Crystal & Method & Speed of sound for longitudinal waves [km s⁻¹] & Transverse speed of sound [km s⁻¹] & Debye temperature T_D [K] & lab value \\
\hline
hexagonal close-packed Ru & optB86b-vdW & 6.99 & 4.07 & 563 & longitudinal speed of sound = 6.78 km/s (single crystal, 295 K), transverse speed of sound = 3740 m/s, or 3.74 km/s (hcp), Debye temperature = 600 K (hexagonal, approximate) \\
zinc blende BP & DFT-LDA & 11.4 & 7.42 & 1076 & Debye temperature = 980 K (sphalerite, approximate) \\